First-principles data

V$_4$W$_3$Cr (P4/mmm, No. 123), (110) face, d$_{slab}$ = 10.7 Å; r2SCAN+rVV10; mean density of states in a window of roughly ±0.2 eV centred on E$_F$ 0.897 states/eV per atom
Pb$_2$STe (R3m, No. 160), (11-20) face, d$_{slab}$ = 12.8 Å; HISS; calculated lowest direct band-gap energy E$_{dir}$ 1.874 eV
YCo$_2$AlC (Cmcm, No. 63), point defect Cu$_\text{Co}$, 1/12 substitution; optB88-vdW (remark: doubtful: it includes the strain energy of another functional's geometry); ΔE$_{sub}$ 0.75 eV
YCo$_2$P$_2$ (P4/nmm, No. 129), point defect Zn$_\text{Co}$ (4-fold site), 1/16 substitution; MACE-MPA-0 (machine-learned potential); ΔE$_{sub}$ 1.44 eV
BaSrW$_2$O$_8$ (I-4m2, No. 119), (100) face, d$_{slab}$ = 7.8 Å; vdW-DF3-opt1 (remark: doubtful: it includes the strain energy of another functional's geometry); specific surface energy 0.39 J m-2
IrAl3 (P42/mnm), (100) surface, 16.3 Å film; v2-sregTM; WF 4.57 eV
Ca$_3$La$_5$ (P4/mmm, No. 123), point defect V$_\text{La}^{0}$ (site 1 of 3), 32-atom cell, La-rich growth conditions; r2SCAN; E$_f$ 1.18 eV
HfZrGe$_2$ (R-3m, No. 166), point defect Zr$_\text{Hf}^{0}$, relative to the pure elements, supercell of 28 atoms; r2SCAN; E$_f$ -0.35 eV
Ti$_6$CSb$_2$ (Fm-3m, No. 225); PET-OMat-S (machine-learned potential); volume per atom 16.3 A^3/atom
Hf$_5$NbRh$_4$ (P4/mmm, No. 123), (110) face, d$_{slab}$ = 9.3 Å; r2SCAN; WF 4.09 eV
Ta$_2$Mo$_3$ (R-3m, No. 166); EAM (force field); VRH shear modulus G 98.07 GPa; aggregate Young's modulus Y (VRH) 257.8 GPa; elastic stiffness constant C$_{11}$ 369.0 GPa; elastic stiffness constant C$_{12}$ 169.5 GPa; elastic stiffness constant C$_{13}$ 159.9 GPa; elastic stiffness constant C$_{33}$ 363.3 GPa
MgC$_2$ (P4$_2$/mnm, No. 136), point defect Br$_\text{Mg}$, 1/16 substitution; LDA; cell spin magnetic moment 1 μ_B; highest spin moment of any atom 0.285 μ_B
alpha-V$_2$O$_5$, point defect Ga$_\text{V}$, 1/8 substitution; HSE06 (remark: doubtful: it relaxed to a cell whose proportions differ from the given one's by over 8%); calculated largest energy gap near the Fermi level 2.828 eV; calculated HOMO-LUMO gap 2.828 eV; cell spin magnetic moment 2 μ_B; highest spin moment of any atom 1.536 μ_B [experiment: undoped V2O5 (Pmmn): optical gap 2.31 eV (powder, diffuse reflectance)]
LuO$_2$ (C2/m, No. 12), (010) face, d$_{slab}$ = 3.6 Å; optB88-vdW; EA 2.56 eV
full-Heusler Co$_2$FeSi; r2SCAN; mean density of states in a window of roughly ±0.4 eV centred on E$_F$ 0.348 states/eV per atom; highest spin moment of any atom 3.081 μ_B [experiment: ordered moment 2.6 μB (L2_1 full Heusler, for Fe, 300 K, XMCD at L2)]
Mg$_3$HgSe$_2$Te$_2$ (Amm2, No. 38); MACE-MPA-0 (machine-learned potential); bulk elastic modulus 39 GPa
Pd$_2$PtGe$_2$ (Cmc2$_1$, No. 36), (100) face, d$_{slab}$ = 3.8 Å; HSE06; mean density of states in a window of roughly ±0.2 eV centred on E$_F$ 0.461 states/eV per atom
Sc2ZrCo3 (P4/mmm); MACE-MPA-0 (machine-learned potential); bulk elastic modulus 120 GPa
Hf$_2$NbAl (P4/mmm, No. 123), point defect Nb$_\text{Hf}^{0}$, 32-atom supercell; r2SCAN; mean density of states in a window of roughly ±0.4 eV centred on E$_F$ 0.870 states/eV per atom
RhNiCuGa (F-43m, No. 216); r2SCAN; mean density of states in a window of roughly ±0.2 eV centred on E$_F$ 0.362 states/eV per atom; average band velocity magnitude at E$_F$ 4.951 10⁵ m/s
Gd$_3$Au$_3$Bi$_4$ (I-43d, No. 220), point defect Sn$_\text{Bi}$, 1/16 substitution; PBEsol; lattice parameter along the a axis 10.05 Å; average distance from the dopant site to its 3 nearest neighbors 2.742 Å; ΔV/V (per-atom volumes) -0.323 %
Ru3RhCo3 (R3m); vdW-DF2; net magnetization 0.54 μB/atom
Ba$_3$Sr (Cmcm, No. 63), (001) face, d$_{slab}$ = 13.7 Å; r2SCAN+SOC; WF 2.43 eV
La$_2$Pt$_3$InGe$_4$ (P-4m2, No. 115), point defect V$_\text{Ge}^{0}$ (site 1 of 3), 30-atom supercell; r2SCAN; average outward displacement of the defect's nearest neighbors 0.013 Å; largest displacement magnitude among host-lattice atoms 0.093 Å
Nb$_2$Co$_3$Cu (R-3m, No. 166), point defect Cu$_\text{Co}^{0}$, 24-atom supercell; OFR2; mean density of states in a window of roughly ±0.4 eV centred on E$_F$ 1.363 states/eV per atom
Pb$_5$SnTe$_6$ (C2/m, No. 12), (010) face, d$_{slab}$ = 20.4 Å; r2SCAN; specific surface energy 0.33 J m-2
MgYGe (I4/mmm, No. 139); HSE06; mean density of states in a window of roughly ±0.2 eV centred on E$_F$ 0.279 states/eV per atom
Ag$_2$N$_2$C$_2$SO (Pm, No. 6); SevenNet-l3i5+D3(BJ) (machine-learned potential); VRH shear modulus G 5.92 GPa; aggregate Young's modulus Y (VRH) 15.79 GPa; highest Γ-point phonon frequency of the simulation cell 2194 1/cm; ν$_H$ 0.334
BaYAgTe$_3$ (Cmcm, No. 63); HSE06; calculated largest energy gap near the Fermi level 1.399 eV; calculated HOMO-LUMO gap 1.399 eV
ZnIn$_2$Se$_2$S$_2$ (Cmm2, No. 35); BLYP (remark: doubtful: it includes the strain energy of another functional's geometry); ΔE$_{mix}$ vs. P-42m ZnIn$_2$Se$_4$ and P-42m ZnIn$_2$S$_4$ 2.192 meV per atom
RbAlS$_2$ (C2, No. 5); PET-OMat-S+D3(BJ) (machine-learned potential); bulk elastic modulus 13 GPa
LiCa$_2$NTe (P4/mmm, No. 123), point defect Pb$_\text{Li}$, 1/6 substitution; r2SCAN; lattice parameter along the a axis 4.911 Å; cell parameter along the c axis 4.351 Å; average distance from the dopant site to its 2 nearest neighbors 2.498 Å; ΔV/V (per-atom volumes) 2.853 %